First-principles data

We ran DFT (LDA) on a sheet of Al2TeSe (+2% biaxial strain in its plane) and found that its E_vac − E_VBM is 5.64 eV. When beta′-NbRu is calculated with rSCAN, the electronic DOS in a window of about ±0.2 eV centered on the Fermi energy is 1.138 states/eV per atom and the average Fermi velocity is 4.736 10⁵ m/s. We ran DFT-r2SCAN on SiO2 (P6222) and found that its atomic volume is 13.8 Å³/atom. As measured, it has a volume of 13.23 Å³/atom (diffraction). We ran DFT-PBE on rhombohedral ordered Sc0.5Ga0.5N (R-3m) (-1.5% [0001] uniaxial strain) and found that its hole eff. mass (directional harmonic avg.) is 0.713 m_e, its E(ε) − E(0) is 2.891 meV/atom and its uniaxial tensile stress (negative in compression) is -5.605 GPa. When cubic Ta2MoHg (Fm-3m) is calculated with DFT (LDA) (remark: doubtful), the Fermi-level density of states is 0.284 states/eV per atom and the average Fermi velocity is 2.456 10⁵ m/s. We ran DFT-PBEsol on B2 RuAl (Pm-3m) (uniaxially strained by +1.6% along [001], zero transverse strain) (remark: without LO-TO splitting) and found that its highest Γ-point phonon frequency is 315 cm-1. We ran PET-OMat-S (machine-learned potential) on rhombohedral Li2TaNbS6 (R3) (biaxially strained by -2% in the (0001) plane) and found that its E(ε) − E(0) is 4.506 meV/atom and its average of the two in-plane principal stresses (tension taken as positive) is -1.813 GPa. When tetragonal SrLaGaO4 (I4mm) (biaxially strained by -1.5% in the (100) plane) is calculated with DFT-PBE, the E(ε) − E(0) is 5.300 meV/atom and the average of the two in-plane principal stresses (tension taken as positive) is -4.227 GPa. We ran DFT-PBE on trigonal YScGaN3 (P3m1) and found that its lattice parameter along the a axis is 3.268 Å, its unit-cell edge length c is 7.778 Å, its mass density is 5.670 g/cm3, its ⟨dNN⟩ is 2.265 Å, its d_min(Y–first shell) is 2.368 Å and its longest Y bond length in the first coordination shell is 2.368 Å. When C15 HfW2 (Fd-3m) is calculated with LDA+SOC, the computed Eg is 0.00 eV. We ran PBE+D3(BJ) on monoclinic GaAlS3 (Cm) (remark: doubtful) and found that its hole eff. mass (directional harmonic avg.) is 1.092 m_e. We ran DFT-PBE on monoclinic Mg2Sn2HfO8 (C2/m) and found that its atomic volume is 13.0 Å³/atom. When NaLaHf2O6 (Amm2) (at 6 GPa) is calculated with DFT-PBE, the longest Na bond length in the first coordination shell is 2.539 Å and the volumetric strain is -3.759 %. We ran DFT-PBE on hexagonal Mo3InSe3 (P63/m) (+1.5% [11-20] uniaxial strain) and found that its computed Eg is 0.00 eV. Experimentally, unstrained Mo3InSe3 (P63/m) has a band gap of 0 eV (a metal, no gap). We ran HSE06@PBE on cubic K2SeBr6 (Fm-3m) (uniaxially strained by +2% along [111], zero transverse strain) and found that its computed Eg is 2.47 eV. When tetragonal Ga2AlP3 (I-4m2) (+2% biaxial strain in (110), no Poisson relaxation) is calculated with DFT-PBEsol, the E(ε) − E(0) is 9.013 meV/atom and the average of the two in-plane principal stresses (tension taken as positive) is 3.565 GPa. We ran DFT-HSE06 on HfSi2GeO8 (Pm) and found that its computed minimum direct band gap is 5.798 eV. When monoclinic ScNbO4 (P21/c) is calculated with MACE-MPA-0 (machine-learned potential), the enthalpy of formation is -3.04 eV/atom. When CdBeSSe (P3m1) is calculated with vdW-DF-cx, the atomic volume is 20.6 Å³/atom. We ran MACE-MPA-0 (machine-learned potential) on ScInAl2O6 (R32) (R32 order with 100% unlike pairs) and found that its polycrystalline transverse sound velocity is 4.344 km s⁻¹ and its elastic Debye temperature θD is 657.4 K. When monoclinic Al6PAs5 (Pm) is calculated with rSCAN, the CBM effective mass is 0.31 m_e. We ran SevenNet-0 (machine-learned potential) on monoclinic ZrW2MoN4 (P2/m) and found that its shear modulus (VRH average) is 116.9 GPa, its VRH-averaged elastic modulus E is 315.9 GPa, its VRH Poisson's ratio is 0.352, its longitudinal sound speed in the polycrystalline material is 6.535 km s⁻¹, its polycrystalline transverse sound velocity is 3.126 km s⁻¹ and its elastic Debye temperature θD is 476.4 K. When trigonal AuCuSn2 (P-3m1) (+3% biaxial strain in (10-10), no Poisson relaxation) is calculated with revPBE+D3(BJ), the computed Eg is 0.00 eV. We ran DFT-PBEsol on orthorhombic FePt2Cu (Pmmm) (+2% [010] uniaxial strain) and found that its net magnetization is 0.00 μ_B/atom. When trigonal ScTaSe2Te2 (P3m1) (+1% [11-20] uniaxial strain) is calculated with PBE+D3(BJ), the atomic volume is 24.8 Å³/atom. When ε-InSe is calculated with PBE+D3(BJ) (remark: doubtful: the gap is so narrow that the bands may be inverted), the hole eff. mass (directional harmonic avg.) is 0.094 m_e. When InSe (γ, R3m) is measured, the hole mass is 0.73 m_e (in the basal plane, photoluminescence). When cubic Ni2FeSi (Fm-3m) (with the lattice vectors of Ru2FeSi) is calculated with DFT-PBE, the net magnetization is 0.84 μ_B/atom. We ran PBE+D3(BJ) on monoclinic SeS2 (C2) (P1 configuration, 33% heteroatomic pairs) and found that its mass density is 3.335 g/cm3, its ⟨dNN⟩ is 2.138 Å, its lattice parameter along the a axis is 7.142 Å, its length of lattice vector b is 4.296 Å, its unit-cell edge length c is 9.291 Å and its conventional-cell β is 90.78 deg. When PdNiGeSi (Pmc21) (+1% biaxial strain in the (001) plane) is calculated with DFT-PBE, the computed Eg is 0.00 eV. We ran DFT-r2SCAN on hexagonal NbMoN2 (P-6m2) (under +6.75% shear between [0001] and [1-100]) and found that its electronic DOS in a window of about ±0.2 eV centered on the Fermi energy is 0.400 states/eV per atom, its E(ε) − E(0) is 39.07 meV/atom and its shearing stress is 17.66 GPa. We ran DFT-PBEsol on hexagonal NaLiO (P63/mmc) (remark: doubtful: it includes the strain energy of another functional's geometry) and found that its relative total energy (F-43m phase taken as zero) is -56.12 meV/atom. We ran DFT-PBE on monoclinic ordered Ge0.5Si0.5O2 (P21/c) (-0.5% [100] uniaxial strain) and found that its E(ε) − E(0) is 0.216 meV/atom and its uniaxial tensile stress (negative in compression) is -1.579 GPa.